Simulation summary

According to PET-OMat-S (machine-learned potential), hcp rhodium (P = 6 GPa) has a cell volume per atom of 13.8 Å^3/atom. When Rh (Fm-3m) at ambient pressure is measured, the volume is 13.75 Å³/atom (diffraction).